DFT results

Q: What does HSE06@PBE give for scheelite-type hafnium orthosilicate (I4$_1$/a)?
A: The computed E$_{gap}$ is 6.99 eV.
In the lab, HfSiO4 (amorphous) shows a band gap of 6.0 eV.

Task: estimate the DFT-PBEsol result for tetragonal lead titanium oxide (remark: without LO-TO splitting).
Answer: highest-frequency Γ mode without LO–TO splitting 679 cm^-1
When it is measured, the highest zone-centre phonon is 626.8 cm⁻¹ (tetragonal perovskite, ceramic, 300 K, unpolarised Raman).